{"formula": "Eu2W3O12", "sg": "C2/c", "xc": "revPBE", "volume [Å³/atom]": 15.3, "measured": "volume 13.89 Å³/atom (diffraction)"}
{"formula": "orthorhombic ErFeO3", "xc": "GGA-PBE", "volume [Å³/atom]": 11.2, "measured": "volume 11.15 Å³/atom (diffraction)"}
{"formula": "chalcopyrite LiInTe2", "xc": "optB86b-vdW", "volume [Å³/atom]": 33.4}
{"formula": "RbSc(SeO3)2", "sg": "P6_3mc", "xc": "BLYP", "volume [Å³/atom]": 18.6, "measured": "volume 16.57 Å³/atom (298 K, diffraction)"}
{"formula": "dimorphite (As4S3)", "xc": "OFR2", "volume [Å³/atom]": 26.8, "measured": "volume 26.08 Å³/atom (diffraction)"}
{"formula": "Dy4GaSbS9", "sg": "Aea2", "xc": "r2SCANh", "volume [Å³/atom]": 21.9, "measured": "volume 21.73 Å³/atom (293 K, diffraction)"}
{"formula": "tetragonal WSi2", "sg": "I4/mmm", "xc": "vdW-DF2", "volume [Å³/atom]": 14.5, "measured": "volume 13.48 Å³/atom (diffraction)"}
{"formula": "CuF", "sg": "F-43m", "xc": "PBE0", "volume [Å³/atom]": 14.4}
{"formula": "hcp Co", "sg": "P63/mmc", "xc": "RPBE", "volume [Å³/atom]": 11.2, "measured": "volume 11.07 Å³/atom (diffraction)"}
{"formula": "SrFe2As2", "sg": "I4/mmm", "xc": "r2SCAN+D3", "volume [Å³/atom]": 19.5, "measured": "volume 19.04 Å³/atom (diffraction)"}
{"formula": "terbium iron garnet (Tb3Fe5O12)", "xc": "PBE0", "volume [Å³/atom]": 11.9, "measured": "volume 12.02 Å³/atom (diffraction)"}
{"formula": "MnP-type PdGe", "sg": "Pnma", "xc": "HSE06+D3", "volume [Å³/atom]": 15.3, "measured": "volume 15.75 Å³/atom (diffraction)"}